formula, space group, case, lab value, method, remark, result
monoclinic Ir₂In₂Al, "C2/m, #12", -, -, HSE06, -, electronic DOS in a window of about ±0.4 eV centered on the Fermi energy 0.239 states/eV per atom; maximum zone-centre phonon frequency ω_max of the modelled cell 438.9 cm-1
monoclinic Li₂In₂S₃Se, "C2, #5", -, -, r²SCANh, -, calculated smallest valence-to-conduction band gap at the same k-point 3.122 eV
tetragonal Ag₂TeI₄, "I4/m, #87", -0.8% isotropic strain within the (100) plane, -, GFN1-xTB (tight binding), without LO-TO splitting, highest-frequency Γ mode without LO–TO splitting 169 cm-1
triclinic ScAsS₃Se, "P1, #1", -, -, SevenNet-l3i5 (machine-learned potential), -, B0 22 GPa
triclinic InGa₅P₄As₂, "P1, #1", -, -, r2SCAN, -, volumetric mass density 4.656 g/cm3; nearest-neighbor distance averaged over all atoms 2.389 Å; cell length a 6.850 Å; lattice parameter b 6.854 Å; cell length c 6.855 Å; average P-site bond length (4 nearest neighbors) 2.403 Å
orthorhombic MnFe, "Cmmm, #65", -, -, LDA (VWN), "doubtful: the run may have ended in a false, metastable or unconverged electronic or spin state", electronic DOS in a window of about ±0.2 eV centered on the Fermi energy 1.627 states/eV per atom; largest single-site spin moment (m_max) 0.001 Bohr magnetons
rhombohedral Nb₃MoS₈, "R3m, #160", +1.5% isotropic strain within the (0001) plane, -, rVV10, -, calculated electronic band gap 0.00 eV
orthorhombic V₅Ni, "Cmmm, #65", -, -, vdW-DF3-opt1, -, cell volume per atom 12.4 Å^3/atom
orthorhombic Sc₄PAs₃, "Cmmm, #65", -, -, r2SCAN, -, longest As bond length in the first coordination shell 2.746 Å
CaCO3, Imm2, -, CaCO3 (R-3c): volume 12.26 Å³/atom (diffraction), MACE-MPA-0 (machine-learned potential), -, cell volume per atom 12.4 Å^3/atom
hexagonal Pt₂B, "P6₃/mmc, #194", -, -, HISS, -, electronic DOS in a window of about ±0.2 eV centered on the Fermi energy 0.466 states/eV per atom
tetragonal LiRh₂NiC, "P4/mmm, #123", fixed MgRh₂NiC cell, -, HSE06, -, electronic DOS in a window of about ±0.2 eV centered on the Fermi energy 0.252 states/eV per atom; spin polarization ratio near the Fermi energy -30.00 %; largest single-site spin moment (m_max) 0.870 Bohr magnetons